crystal & symmetry & system & method & remark & result & observed \\
\hline
Ag$_4$Sb & #12 & - & optB86b-vdW & - & average DOS within approximately ±0.2 eV of the Fermi level 0.284 states/eV per atom & - \\
Co$_2$Ti$_5$ & #15 & - & GGA-PBEsol & - & formation energy from the elements -0.21 eV per atom & - \\
Al$_2$In$_3$B$_3$P$_8$ & #16 & +1% biaxial strain parallel to (010) & GGA-PBEsol & doubtful & CBM effective mass 0.37 m₀ & - \\
SnCu$_2$ & #194 & - & GGA-PBEsol & - & average DOS within approximately ±0.2 eV of the Fermi level 0.298 states/eV per atom & - \\
C$_{14}$H$_{14}$N$_4$O$_6$ & #2 & at a pressure of 3 GPa & HSE06+D3(BJ) & doubtful & CBM effective mass 2.97 m₀ & - \\
CS$_2$ & #62 & at a pressure of 1.5 GPa & HSE06+D3 & - & lowest optical-branch frequency at the BZ center (negative for an imaginary mode) 30.38 1/cm & - \\
Bi$_4$IrCo$_3$Ti$_4$ & #215 & - & TASK & - & median optical transition energy E$_{med}$ 3.038 eV & - \\
SnPb$_3$MgTe$_5$ & #160 & ordering with R3m symmetry, 7% of pairs unlike & GGA-PBEsol & - & mean atomic volume 31.5 Å3/atom & - \\
InN & - & - & r²SCAN & - & a-axis length 3.551 angstrom; length of lattice vector c 5.728 angstrom; density 6.839 g/cm³; average nearest-neighbour interatomic distance 2.164 angstrom; shortest In–neighbor distance in the first coordination shell 2.164 angstrom; maximum distance from In to its first-shell neighbors 2.173 angstrom & a = 3.54, c = 5.704 Å (hexagonal), density = 6.88 g/cm³ (wurtzite, 300 K) \\
MoMgN$_2$ & #194 & +1.5% biaxial strain parallel to (0001) & GGA-PBEsol & - & a-axis length 2.942 angstrom; length of lattice vector c 10.45 angstrom; density 6.283 g/cm³; average nearest-neighbour interatomic distance 2.133 angstrom; shortest Mo–neighbor distance in the first coordination shell 2.124 angstrom; maximum distance from Mo to its first-shell neighbors 2.124 angstrom & unstrained MoMgN2 (P63/mmc): a = 2.911, c = 10.55 Å (298 K, diffraction) \\
RuTi$_8$ & #139 & at a pressure of 12 GPa & GFN1-xTB (tight binding) & - & mean atomic volume 15.8 Å3/atom & - \\
NiPt$_2$Mg & #123 & FM state & r²SCAN & - & magnetic moment per atom 0.30 Bohr magnetons per atom & - \\
Pt$_7$Ag & #166 & at a pressure of 2.5 GPa & EAM (force field) & - & mean atomic volume 15.0 Å3/atom & - \\
ordered CdS$_{0.5}$Se$_{0.25}$Te$_{0.25}$ & #5 & - & PET-MAD-S 1.6+D3(BJ) (machine-learned potential) & - & mean atomic volume 27.9 Å3/atom & - \\
Tl$_2$AuTi & #123 & - & GGA-PBEsol & - & formation energy from the elements -0.01 eV per atom & - \\
NaK$_2$P & #194 & - & r²SCAN & - & CBM effective mass 0.18 m₀ & - \\